First-principles data

Within hybrid DFT (HSE06), SrRhH6 (R-3m, #166) is found to have a calculated band gap of 0.0 eV.
Within SevenNet-l3i5 (machine-learned potential), Nb3W3Mo2 (Cmm2, #35) (+1% axial strain in the [100] direction) is found to have an energy relative to the unstrained cell of 0.895 meV/atom and a uniaxial stress, positive in tension of 1.702 GPa.
ordered EuMg0.25Zn0.75Ge (Imm2, #44) was studied in hybrid DFT (HSE06) (remark: doubtful: it includes the strain energy of another functional's geometry), where its formation energy equals -0.5 eV per atom.
Within PET-OMat-S (machine-learned potential), RuCuAl (Imma, #74) (remark: without LO-TO splitting) is found to have a highest zone-center phonon of 540 cm⁻¹.
Within DFT-PBEsol, U2CoS5 (C2/c, #15) ((001) plane strained biaxially by +3%) is found to have a volume of 18 Å³ per atom.
C6H8Al2O4 (P-1, #2) (+1% axial strain in the [001] direction) was studied in rVV10, where its electron effective mass equals 0.81 electron masses.
NbCr2InB4 (Pmmm, #47) (in the unit cell of VCr2InB4) was studied in vdW-DF2, where its density of states within about 0.2 eV of the Fermi level equals 0.462 states/eV per atom.
Within DFT (r2SCAN), NbTa5Mo6 (Immm) is found to have a density of 13.09 g/cm³, a mean distance to the nearest neighbour of 2.782 Å, a lattice constant a of 4.547 Å, a lattice constant b of 6.429 Å, a lattice constant c of 13.66 Å and a mean distance from the Ta site to its 8 nearest neighbours of 2.786 Å.
Li4NCl (R-3m, #166) ((10-10) plane strained biaxially by +1.5%) was studied in PET-OMat-S+D3(BJ) (machine-learned potential), where its volume equals 12 Å³ per atom.
Within hybrid DFT (HSE06), LiHf2Cl6 (P-31m) (at 1 GPa) is found to have a calculated band gap of 0.0 eV.
Within r2SCAN+D3(BJ), Cu3BiSe4 (I-42m) is found to have a density of states within about 0.2 eV of the Fermi level of 0.559 states/eV per atom.
Ni2SnCuIn2 (P-6m2) was studied in PET-OMat-S (machine-learned potential) (remark: without LO-TO splitting), where its highest zone-center phonon equals 209 cm⁻¹.
CaAlSbS (R3m) was studied in HSEsol, where its calculated band gap equals 2.0 eV.
Within mBEEF, Na3NiO2 (P4_2/mnm, #136) (alternating spin-up and spin-down (001) planes) is found to have a magnetic moment of 0.0 μB per atom.
FeNi6Zn (P4/mmm, #123) was studied in DFT-PBEsol, where its formation energy equals -0.1 eV per atom.
Within hybrid DFT (HSE06), PbGeSeO6 (P312, #149) is found to have a volume of 13 Å³ per atom.
Ba2BiAsO6 (Fm-3m, #225) was studied in rMS-RPBEl, where its electron effective mass equals 0.29 electron masses.
Within DFT-PBEsol, TaTiC (R3m) is found to have a density of states within about 0.4 eV of the Fermi level of 0.661 states/eV per atom.
Within PBEsol+DMFT, delafossite CuFeO2 is found to have a largest lasting moment of a d shell in the paramagnet of 4.741 μB and a largest instantaneous moment of a d shell of 4.765 μB.
NaMnO2 (P-1, #2) (in the unit cell of AgMnO2) was studied in TASK, where its magnetic moment equals 0.0 μB per atom.
Within SCAN, HfTi2VO8 (C222, #21) is found to have a magnetic moment of 0.1 μB per atom.
Within rVV10, C18H12N4 (P-1, #2) (external pressure of 2 GPa) is found to have a volume of 9 Å³ per atom. As measured, C18H12N4 (P-1) at ambient pressure has a volume of 11.19 Å³/atom (295 K, diffraction).
BeHg2Te2Se (Cm, #8) was studied in PET-MAD-S 1.6 (machine-learned potential), where its volume equals 29 Å³ per atom.
Within DFT (LDA), LiLaO2 (P4/nmm) (on the lattice of LiYO2) is found to have a calculated band gap of 0.6 eV.
ZnGeTe (P3m1) (on the lattice of HgGeTe) was studied in r2SCAN+rVV10 (remark: doubtful), where its mean distance to the nearest neighbour equals 2.895 Å and its mean distance from the Zn site to its 6 nearest neighbours equals 3.073 Å.
FePd4Si2 (R-3m, #166) (in the unit cell of FeRh4Si2) was studied in PBEsol+DMFT, where its largest lasting moment of a d shell in the paramagnet equals 2.504 μB and its largest instantaneous moment of a d shell equals 2.687 μB.
ordered Ba0.5Sr0.5O2 (C2/m, #12) (external pressure of 8 GPa) was studied in GW (G₀W₀@HSE06), where its calculated smallest direct gap equals 5.098 eV and its median energy of the optical transitions equals 13.02 eV.
Hf2MoSe4Te2 (P-6m2, #187) (in the unit cell of W2MoSe4Te2) was studied in rev-vdW-DF2, where its calculated band gap equals 0.0 eV.
Within DFT (r2SCAN), ordered CdSn0.5Ge0.5As2 (Aem2, #39) is found to have a density of 5.489 g/cm³, a mean distance to the nearest neighbour of 2.521 Å, a lattice constant a of 8.534 Å, a lattice constant b of 8.510 Å and a lattice constant c of 11.93 Å.
Within DFT (r2SCAN), AlSb (P6_3/mmc, #194) is found to have a density of states within about 0.2 eV of the Fermi level of 0.311 states/eV per atom, a mean Fermi velocity of 8.437 10⁵ m/s and an energy relative to the Cm structure of -136.6 meV/atom.
Within DFT (r2SCAN), Ga3Al2SbN3As3 (P31m, #157) is found to have a lattice constant a of 6.115 Å, a lattice constant c of 6.453 Å, a density of 5.179 g/cm³ and a mean distance to the nearest neighbour of 2.102 Å.
Ag2CuIn2 (I4mm, #107) was studied in r2SCAN+rVV10, where its formation energy equals 0.1 eV per atom.